Simulation summary

Calculations on the (110) surface of chalcopyrite AgGaS2 (I-42d) (10.2 Å film) with PW91 yield an electron affinity of 4.45 eV.

Calculations on the point defect v_As[0] (site 3 of 3) in ordered In0.5Al0.5P0.5As0.5 (P3m1) (36-atom cell) with DFT (LDA) yield a theoretical gap between filled and empty levels of 0.000 eV.

With PET-OMat-S (machine-learned potential), we obtain for Hf3CN2 (P-3m1) a bulk modulus of 244 GPa.

Calculations on the point defect Si_B in InAl2BSb4 (R3m) (1 in 4) with DFT-PBEsol yield a density of states within about 0.4 eV of the Fermi level of 0.116 states/eV per atom.

Calculations on La2LuScO6 (R3) with DFT-PBEsol yield a hole mass (harmonic mean over directions) of 1.103 m_e.

With DFT-PBE, we obtain for WTeMoO9 (P3m1) a formation energy of -1.58 eV per atom.

Calculations on the point defect Cl_Se (site 2 of 4) in ordered NbW0.5Mo0.5Se4 (Pmm2) (1 in 16) with MS2 yield a density of states within about 0.4 eV of the Fermi level of 0.310 states/eV per atom.

Calculations on a two-dimensional structure of ordered In0.5Ga0.5Se (Cm) (3 layers) with r2SCAN+rVV10 (remark: doubtful) yield an ionization potential of 5.36 eV.

With DFT-PBE, we obtain for a two-dimensional structure of ScSbSe2Te (R3m) (1 layer) (remark: doubtful) an electron affinity of 4.12 eV.

Calculations on a layered hexagonal aluminum nitride(10-10) slab (17.2 Å film) with DFT-r2SCAN yield an ionization potential of 4.71 eV. As measured, AlN (P63mc) has an ionisation energy of 9.5 eV (air-exposed epitaxial film, unchanged after sputter and anneal, synchrotron ARUPS).

Calculations on CuBiOTe (P4/nmm) with DFT-PBEsol yield a formation energy of -0.60 eV per atom.

Calculations on an ordered Ge0.75Sn0.25(11-20) slab (P3m1) (6.2 Å film, hydrogen-capped) with DFT-PBEsol yield a surface energy relative to the bulk and H2 molecules of 0.327 J/m².

With WC, we obtain for the (11-20) surface of wurtzite GaP (P63mc) (3.8 Å film) an electron affinity of 3.89 eV. In the lab, GaP (cubic, F-43m) shows an electron affinity of 4 eV.

Calculations on the point defect I_Te (next to 2 Ga) in AlGaS2Te (Imm2) (1 in 6) with DFT-PBEsol yield a substitution energy of 0.80 eV.

Calculations on a neutral Hf vacancy (site 1 of 2) in Hf2ZrTiSi4 (Pm) (32-atom cell) with DFT-PBEsol yield a density of states within about 0.4 eV of the Fermi level of 0.403 states/eV per atom.

With DFT-r2SCAN, we obtain for the point defect v_O[0] (site 7 of 8) in SiO2 (silica) (P1) (24-atom cell, Si-rich) a formation energy of 1.50 eV.

Calculations on CaFe2PAs (I4mm) with PET-OMat-S (machine-learned potential) yield a volume of 15.5 Å³ per atom.

With HSE06@PBE, we obtain for 4H-tin disulfide a theoretical band gap of 1.87 eV. In the lab, SnS2 (P63mc) shows a band gap of 2.22 eV (4-layer polytype, optical absorption).

Calculations on a B2AsSb(11-20) slab (R3m) (5.3 Å film) with DFT-PBEsol yield a mean distance to the nearest neighbour of 2.075 Å, a distance between the film's outermost nuclei of 4.088 Å and a shortest distance between two atoms of 2.007 Å.

Calculations on the (010) surface of SiSn (Imm2) (11.1 Å film, hydrogen-capped) with SCAN yield an ionization potential of 4.75 eV.

With DFT-PBE, we obtain for spinel CdFe2O4 (Fd-3m) (remark: doubtful) a formation energy of -1.15 eV per atom. When CdFe2O4 (Fd-3m) is measured, the formation enthalpy is -1069.8 kJ/mol.

With DFT-PBE, we obtain for ordered KTa0.5Nb0.5O3 (R3m) a mean electronic relative permittivity of 5.287, a long-wavelength refractive index (mean over directions) of 2.299 and a birefringence (extraordinary less ordinary index) of -0.071. Experimentally, KTa0.5Nb0.5O3 (alloy) has a refractive index of 2.275 (film, at 488 nm).

With AM05, we obtain for the point defect Al_Ge in WGeSi (I4mm) (1 in 9) (remark: doubtful: it includes the strain energy of another functional's geometry) a substitution energy of -0.47 eV.

With HSE06@PBE, we obtain for InGaBAl3N6 (Cm) (remark: doubtful: the cells may differ in a second way, such as a distortion that only some of them made, so their differences needn't come from the stated change) a theoretical band gap of 3.17 eV.